Calculated properties

Within PBE+U, CaMnNiO4 [Pmmn] is found to have a largest spin moment on one atom of 3.110 μB.
Y2Sc4AlN7 [Imm2] was studied in GGA-PBE, where its volume equals 12 Å³/atom.
BaCaMn2O6 [P4/mmm] was studied in LDA (remark: not the ground state), where its largest spin moment on one atom equals 2.433 μB.
Within GGA-PBEsol, MoWN2 [P-6m2] (+0.8% biaxial strain in the (10-10) plane) is found to have a density of states within about 0.2 eV of the Fermi level of 0.534 states/eV per atom, an energy relative to the unstrained cell of 3.082 meV/atom and a mean in-plane stress, positive in tension of 6.217 GPa.
ordered In0.5Ga0.5 [R-3m] was studied in revPBE, where its mean Fermi velocity equals 13.17 10⁵ m/s and its energy relative to the CsCl type structure equals 9.92 meV/atom.
As measured, Fe (Im-3m) has a volume of 11.84 Å³/atom (diffraction). α-iron was studied in GGA-PBEsol, where its volume equals 11 Å³/atom.
Mg3ZnSn2O8 [R-3m] was studied in rigid-ion Morse (force field), where its lowest optical phonon at the zone centre (negative if imaginary) equals 137.4 cm⁻¹.
Li2GaAlO4 [Pc] was studied in GGA-PBEsol, where its volume equals 10 Å³/atom.